Computed values

HgNbSe3 (P4/nmm, #129); r2SCAN+rVV10; maximum on-site magnetic moment 0.22 Bohr magnetons; saturation magnetization 0.00 T; magnitude of the spin polarization at the Fermi level 0.00 %; FM stabilisation energy against the most favourable competing order -6 meV per magnetic atom
CuAsO3 (C2/m, #12); r²SCAN; compression modulus 125 GPa
Mg2CrAu (P4/mmm, #123); r²SCAN; average volume per atom 18 Å³ per atom
NiMn2Te4 (P2_1/c, #14); r2SCAN+rVV10; calculated bandgap 0.9 eV
LuSbO4 (Pnnm), no spin; r²SCAN; calculated bandgap 2.9 eV
SrSc2TiS6 (P2_12_12_1, #19); r2SCAN+rVV10; enthalpy of formation -2.1 eV atom⁻¹
Sr2Sn (Pnma, #62); r²SCAN; average volume per atom 38 Å³ per atom [observed: volume 37.95 Å³/atom (diffraction)]
Ba2Ag2WTe5 (P-3); r²SCAN; enthalpy of formation -0.8 eV atom⁻¹
ZrNbWN5 (P2_1, #4); r²SCAN; enthalpy of formation -1.1 eV atom⁻¹
AsTeCl (Pnma); r2SCAN+rVV10; average volume per atom 27 Å³ per atom
YIrO4 (P21/c); r²SCAN; maximum on-site magnetic moment 0.71 Bohr magnetons; saturation magnetization 0.00 T; FM stabilisation energy against the most favourable competing order -41 meV per magnetic atom
L10-ordered MnGa; r²SCAN; calculated bandgap 0.0 eV
TiMo3Sn2 (C2/m, #12); r²SCAN; density 8.20 g/cc; energy relative to the most stable decomposition products 27 meV atom⁻¹; crystal binding energy relative to isolated atoms 4.78 eV atom⁻¹; density of states at the Fermi level 0.41 per eV per atom
TiMo2N4 (Pnnm); r²SCAN; rigidity modulus 188 GPa; elastic modulus (E) 457 GPa
VOF2 (Pmma, #51); r2SCAN+U+rVV10; compression modulus 143 GPa
SrCu2Sn2Bi4 (P2_1/m, #11); r²SCAN; density 8.31 g/cc; energy relative to the most stable decomposition products 43 meV atom⁻¹; crystal binding energy relative to isolated atoms 3.00 eV atom⁻¹; density of states at the Fermi level 0.29 per eV per atom